DFT results

AlGa3PAs3 (R3m, #160), +2.4% equibiaxial strain in (11-20) / DFT (r2SCAN) / energy relative to the unstrained cell 13.05 meV/atom / mean in-plane stress, positive in tension 3.812 GPa
InAgTe2 (I-42m, #121), +1% equibiaxial strain in (110), other strain components zero / vdW-DF-cx / calculated band gap 0.9 eV; vs experimental value: unstrained InAgTe2 (I-42d): band gap = 0.96 eV
B19 NiTi (Pmma, #51) / DFT (PBEsol) (remark: doubtful: it relaxed to a cell whose proportions differ from the given one's by over 8%) / volume 13 Å³/atom; vs experimental value: NiTi (P21/m): volume = 13.73 Å³/atom (diffraction)
Zn4CdS4Se (I-4m2, #119) / WC (remark: doubtful: it includes the strain energy of another functional's geometry) / energy of formation -0.8 eV/atom
SnBi2CaO6 (R3, #146), +1% strain applied along the [11-20] axis / DFT (r2SCAN) / lattice constant c 14.87 Å / density 7.443 g/cm³ / mean distance to the nearest neighbour 2.115 Å / shortest distance from Bi to its first shell of neighbours 2.169 Å / longest distance from Bi to its first shell of neighbours 2.816 Å / mean transverse strain 0.152 %
Ga2BAs3 (P3m1) / DFT (r2SCAN) / calculated band gap 0.3 eV
Cd3PBr2Cl (Pm) / DFT (r2SCAN) / bulk modulus 17 GPa
Au7Mn (I4/mmm, #139), lattice fixed to that of MnPt7 / DFT (PBEsol) / density of states within about 0.4 eV of the Fermi level 0.432 states/eV per atom / highest zone-centre vibration of the computed cell 222.2 cm⁻¹ / largest spin moment on one atom 3.975 μB
PtRhTa (P63/mmc, #194) / DFT (PBEsol) / volume 16 Å³/atom
Mg2SnTl2Te4 (C2/m, #12) / DFT (r2SCAN) / energy of formation -0.6 eV/atom
TiPbAg2S2Se2 (C2, #5) / DFT (r2SCAN) (remark: without LO-TO splitting) / top optical phonon 387 cm-1
HgCaAsCl (R-3m, #166) / r2SCAN+D3(BJ) / calculated band gap 0.2 eV
Zr6C2N (P-31m, #162) / hybrid DFT (HSE06) / energy of formation -0.9 eV/atom
HgSn4SeTe4 (I4mm) / optB88-vdW / energy of formation -0.3 eV/atom
Zn3MgS2Se2 (R-3m, #166), lattice fixed to that of MgCd3S2Se2 / hybrid DFT (HSE06) / calculated smallest direct gap 0.765 eV
SrSiO3 (Pm-3m), -1.6% uniaxial strain along [110] / DFT (r2SCAN) / lowest optical phonon at the zone centre (negative if imaginary) 254.6 cm⁻¹ / mean lattice thermal conductivity at 300 K 17.54 W/(m K) / mean lattice thermal conductivity at 300 K with a single isotope of each element 17.65 W/(m K)
Pd2MgCaO6 (Amm2, #38) / r2SCAN+D3(BJ) (remark: doubtful) / hole mass (harmonic mean over directions) 2.364 m_e
ZnCsSb (F-43m, #216) / DFT (r2SCAN) / volume 35 Å³/atom
L10 PtCd / HSE12 / calculated band gap 0.0 eV
ZnRh2Ge (Fm-3m, #225) / SOGGA / energy of formation -0.6 eV/atom
B2 FeSi / PET-OMAD-S (machine-learned potential) / shear modulus (Hill average) 125.2 GPa / Young's modulus (Hill average) 319.9 GPa / elastic constant C11 383.3 GPa / elastic constant C12 168.4 GPa / elastic constant C44 138.6 GPa / Poisson's ratio (Hill average) 0.278; vs experimental value: FeSi (P213): shear modulus = 116.5 GPa (ultrasonic interferometry with synchrotron X-rays), Young's modulus = 310 GPa
MgHg2BeZn2S6 (Cm) / r2SCAN50 / calculated band gap 4.8 eV
Ag2Cu6Ge (Imm2, #44) / DFT (r2SCAN) / energy of formation 0.1 eV/atom
AlIn2ScN4 (R3m, #160) / mBEEF (remark: doubtful) / hole mass (harmonic mean over directions) 0.638 m_e
ZnBe3Se4 (P-43m, #215), 8 GPa / hybrid DFT (HSE06) / calculated smallest direct gap 3.400 eV
Sn4CuPd2 (R-3m, #166), 3 GPa / BEEF-vdW / calculated band gap 0.0 eV
RbO2Cl (Cmcm, #63), -0.5% equibiaxial strain in (001) / SevenNet-0 (machine-learned potential) (remark: doubtful: it relaxed to a cell whose proportions differ from the given one's by over 8%) / volume 22 Å³/atom
TaScO4 (I-4m2, #119) / hybrid DFT (HSE06) / energy of formation -3.3 eV/atom
CdPt5 (C2/m, #12) / DFT (r2SCAN) / lowest optical phonon at the zone centre (negative if imaginary) 77.58 cm⁻¹
Au2Zr3Hf (P4mm, #99) / vdW-DF-cx / density of states within about 0.2 eV of the Fermi level 0.500 states/eV per atom
SnMg2SiO6 (R3, #146) / mBJ (remark: doubtful) / hole mass (harmonic mean over directions) 2.610 m_e
Pb4GeSn3 (Cmm2, #35) / DFT (PBEsol) / volume 36 Å³/atom